DFT results

Task: estimate the r2SCAN+U result for CrTaO4 (chromium tantalate) in Cmmm, orthorhombic.
Answer: formation energy -2.85 eV per atom

Q: What does vdW-DF-cx give for NaCl-type tin monoselenide?
A: The formation energy is -0.45 eV per atom.
Experimentally, SnSe (Pnma) has a formation enthalpy of -21.5 kcal/mol (298 K).

Q: What does HSEsol give for CsSrBi in P4/nmm?
A: The formation energy is -0.85 eV per atom.

Task: estimate the DFT-PBE result for Sr3Si2As4 in C2/c, monoclinic.
Answer: formation energy -0.84 eV per atom

Task: estimate the DFT-PBE result for WMo2Re5 in Cmmm, orthorhombic.
Answer: formation energy 0.14 eV per atom

Task: estimate the r2SCAN+U result for FeAsO4 (ferric arsenate) in Imma, orthorhombic.
Answer: formation energy -1.47 eV per atom
Experiment gives FeAsO4 (P21/c) a formation enthalpy of -899 kJ/mol (298.15 K, calorimetry).

Task: estimate the r2SCAN+rVV10 result for Cr3TeBr6F in P3m1.
Answer: formation energy -1.16 eV per atom

Task: estimate the DFT-r2SCAN result for InOCl (indium oxychloride) in Pmmn, orthorhombic.
Answer: formation energy -1.66 eV per atom

Task: estimate the r2SCAN+D4 result for Al2ZrTe6 in Pm, monoclinic.
Answer: formation energy -0.55 eV per atom

Q: What does DFT-HSE06 give for NaCd3SeI5 in Cm, monoclinic?
A: The formation energy is -0.84 eV per atom.

Task: estimate the DFT-r2SCAN result for Lu2U4O13 in C2/m, monoclinic.
Answer: formation energy -3.55 eV per atom

Task: estimate the DFT-PBE result for V2CoB6 in P6/mmm.
Answer: formation energy -0.52 eV per atom